monoclinic magnesium tungsten oxide
functional: HSE06
theoretical least direct gap: 4.95 eV
measured: band gap = 4.06 eV (wolframite, monoclinic)